Simulation summary

At the DFT (r2SCAN) level, columbite-type ZnV2O6 shows a formation energy per atom of -2.32 eV atom⁻¹.
According to DFT (r2SCAN), Mo3CH2 (Immm, No. 71) has an elastic shear modulus of 172 GPa and a tensile modulus of 429 GPa.
According to hybrid DFT (HSE06), Cs2KBiF6 (Fm-3m, No. 225) has a computed E_g^dir of 6.51 eV.
According to DFT (r2SCAN), ZnBeTe2 (Pna21, No. 33) has a K_0 of 54 GPa.
At the r2SCAN+rVV10 level, the (21-30) face of SnTe (P63mc, No. 186) shows a γ_surf of 0.41 J m⁻².
According to DFT (r2SCAN), the (01-12) face of ordered Cu10Ge1.5Si1.5 (R3m, No. 160) has a γ_surf of 1.18 J m⁻².
At the DFT (r2SCAN) level, LiZnBS3 (Cc, No. 9) shows a total (electronic + ionic) dielectric constant of 7.7.
When SnO2 (P42/mnm) is measured, the volume is 11.92 Å³/atom (diffraction). According to r2SCAN+rVV10, SnO2 (P42/mmc, No. 131) has an atomic volume of 28.2 Å³ per atom.